According to HSE06, Br₆RaTh (space group No. 67) has a calculated least direct gap of 4.28 eV.

According to vdW-DF3-opt2, YOCl (space group R-3m) has a calculated least direct gap of 4.69 eV.

At the HSE06 level, HfIN (space group No. 166) shows a calculated least direct gap of 2.98 eV.

According to HSE06+D3, BiO₂ (space group No. 15) has a calculated least direct gap of 2.63 eV, a density of 9.78 g/cm³ and an energy above competing phases of 8 meV/atom. Experimentally, BiO2 (C2/c) has an optical gap of 2.0 eV (monoclinic, powder, UV-Vis diffuse reflectance).

At the r2SCAN+U level, F₄MnNa₄O (space group No. 156) shows a calculated least direct gap of 1.67 eV.

According to HSE06, Au₃Se₂Tl (space group No. 164) has a calculated least direct gap of 1.66 eV.

According to r2SCANh, BaLiSb (space group No. 194) has a calculated least direct gap of 1.67 eV, a density of 4.58 g/cm³ and an energy above competing phases of -68 meV/atom.

At the HSE06 level, BMoS₃ (space group No. 164) shows a calculated least direct gap of 2.33 eV.

According to r2SCAN+U, SrNiO3 (space group Pnma) has a calculated least direct gap of 2.10 eV.

At the HSE06 level, FLuO₂Pb (space group No. 62) shows a calculated least direct gap of 3.96 eV.

According to HSE06, LuO₄Ta (space group No. 4) has a calculated least direct gap of 5.37 eV.

According to r²SCAN, AlCs₂F₆Na (space group No. 225) has a calculated least direct gap of 8.03 eV.

According to HSE06, BaGd2F8 (space group C2/m) has a calculated least direct gap of 9.38 eV.

At the HSE06 level, Br₃Lu₃S₂Te (space group No. 11) shows a calculated least direct gap of 2.25 eV.

According to HSE06, PdRb₂S₆ (space group No. 12) has a calculated least direct gap of 2.03 eV.

At the HSE06 level, Ag₂HgS₄Sn (space group No. 7) shows a calculated least direct gap of 1.18 eV. Experimentally, Ag2HgS4Sn (wurtzite-stannite, Pmn21) has a band gap of 1.32 eV.

At the HSE06 level, half-Heusler HfIrSb shows a calculated least direct gap of 1.69 eV.

According to HSE06, antifluorite Cl₆K₂Pd has a calculated least direct gap of 2.17 eV.

At the HSE06 level, ordered Ga₀.₅Al₀.₅N (space group No. 33) shows a calculated least direct gap of 4.41 eV, a density of 4.77 g/cm³ and an energy above competing phases of 2 meV/atom.

According to r2SCAN+rVV10, I₂La₂Ru (space group No. 166) has a calculated least direct gap of 0.63 eV.

At the r²SCAN level, FeKO₅S (space group No. 9) shows a calculated least direct gap of 2.08 eV.

At the r²SCAN level, CuF₅Na₃ (space group No. 15) shows a calculated least direct gap of 2.40 eV.

According to HSE06, K₄S₁₀Sn₂Zr₃ (space group No. 5) has a calculated least direct gap of 1.34 eV.

According to HSE06, As₂Zn₃ (space group No. 137) has a calculated least direct gap of 0.31 eV, a density of 5.59 g/cm³ and an energy above competing phases of 38 meV/atom. As measured, As2Zn3 (I41/acd) has a band gap of 1.0 eV. As measured, As2Zn3 (phase not stated) has a density of 5.528 g/cm³ (298 K).